Calculations on Ga2Te3 [No. 9] with HSE06 yield a computed least direct gap of 1.59 eV, a density of 5.39 g/cm³ and an energy above competing phases of -2 meV/atom. Experimentally, Ga2Te3 (sphalerite, F-43m) has a density of 5.75 g/cm³.

With r²SCAN+rVV10, we obtain for Sc4Bi3Te [Cmmm] a net moment of 0.00 μB/atom.

With r²SCAN+rVV10, we obtain for RuW17S36 [Amm2] a density of 7.43 g/cm³, an energy above competing phases of 47 meV/atom and a cohesive energy of 5.68 eV/atom.

With PBEsol, we obtain for YNiAl [No. 62] a net moment of 0.00 μB/atom.

With r2SCAN, we obtain for the (100) surface of CsKLi4Se2S [C2/m] a semilocal electron affinity of -0.65 eV and a semilocal ionisation energy of 2.25 eV.

Calculations on Cu3AsS4 [No. 215] with HSE06+D3 yield a volume of 17.6 Å³/atom. In the lab, Cu3AsS4 (Pmn21) shows a volume of 18.27 Å³/atom (diffraction).

With r²SCAN+rVV10, we obtain for Zn2NiAl4Ge4S12 [No. 121] a density of 3.09 g/cm³ and a cohesive energy of 3.99 eV/atom.

With LDA, we obtain for Sc18Hf4Zn41 [No. 143] (compare: mixture) a volume in LDA of 16.05 Å³ per atom and a formation energy in LDA of -0.361 eV per atom.

Calculations on SiAs2Te4(100) [No. 84] with r²SCAN+rVV10 yield a surface energy of 0.24 J/m2.

With r²SCANh, we obtain for Sr3Bi2Al2O3 [No. 173] a computed least direct gap of 2.01 eV, a computed band gap with spin-orbit coupling of 1.54 eV, a density of 5.20 g/cm³ and an energy above competing phases of 71 meV/atom.

Calculations on Ni4MnGe3O12 [No. 148] with r²SCAN+U yield a shear modulus of 107 GPa and a Young's modulus of 275 GPa.

Calculations on ordered Ba0.5Sr0.5RuRhAs2(001) [No. 115] with r2SCAN yield a surface energy of 0.67 J/m2.

Calculations on pyrite-type CoTe2(100) with RPBE yield an adsorption energy of C by RPBE of 4.10 eV, an adsorption energy of CH3 by RPBE of 1.17 eV and an adsorption energy of C less that of CH3 by RPBE of 2.92 eV.

Calculations on chalcopyrite AgAlS2 with r²SCAN+rVV10 yield a density of 3.94 g/cm³, an energy above competing phases of -61 meV/atom and a cohesive energy of 4.17 eV/atom. In experiments on it, the density is 3.94 g/cm³ (chalcopyrite).

With r2SCAN, we obtain for Zr3GeO [No. 63] a bulk modulus of 159 GPa.

With r2SCAN, we obtain for Ni6IrCu(30-31) [No. 187] a surface energy of 2.25 J/m2.